orthorhombic TiSO5 [Pnma], P = 4.5 GPa
functional: MACE-MPA-0+D3(BJ) (machine-learned potential)
mean atomic volume: 13 Å3/atom
observed: TiSO5 (Pnma) at ambient pressure: volume = 12.95 Å³/atom (298 K, diffraction)

orthorhombic Pb2ZrSnO6 [Amm2]
functional: PBEsol
mean atomic volume: 14 Å3/atom

tetragonal CuSnO2 [P4mm], (001) biaxial strain, ε = -3.6%
functional: rev-vdW-DF2
mean atomic volume: 16 Å3/atom

MgZn5S5Te [P3m1]
functional: PBE
mean atomic volume: 22 Å3/atom

trigonal ReNbTe4 [P3m1], P = 1.5 GPa
functional: rev-vdW-DF2
mean atomic volume: 25 Å3/atom

monoclinic Cd2SSe [Cm], 50% unlike-species pairs, Cm ordering
functional: LDA
mean atomic volume: 26 Å3/atom

tetragonal W2MoGe3Si3 [I4mm], (001) biaxial strain, ε = +2%
functional: PET-MAD-S 1.6 (machine-learned potential)
mean atomic volume: 15 Å3/atom

tetragonal Ga3AlAs4 [I-42m]
functional: PET-OMat-S (machine-learned potential)
mean atomic volume: 24 Å3/atom

monoclinic Ag2PdSn [Pm]
functional: MACE-MPA-0 (machine-learned potential)
mean atomic volume: 18 Å3/atom

orthorhombic SnGeO4 [Cmmm], -1.5% [010] uniaxial strain
functional: PET-MAD-S 1.6 (machine-learned potential)
mean atomic volume: 11 Å3/atom

tetragonal V3PdCu3Mg [P4mm]
functional: revPBE
mean atomic volume: 14 Å3/atom

zinc-blende ZnSe [F-43m], -2.4% [110] uniaxial strain
functional: PBEsol
mean atomic volume: 22 Å3/atom
observed: unstrained ZnSe (F-43m): volume = 22.76 Å³/atom (diffraction)